First-principles data

tetragonal double perovskite Ba₂YTaO₆ by PET-MAD-S 1.6 (machine-learned potential) → mean atomic volume 15.1 Å3/atom
NiSe2 (P-3m1) by HSE06+D3(BJ) → mean atomic volume 16.8 Å3/atom; vs experimental value: NiSe2 (Pa-3): volume 17.67 Å³/atom (diffraction)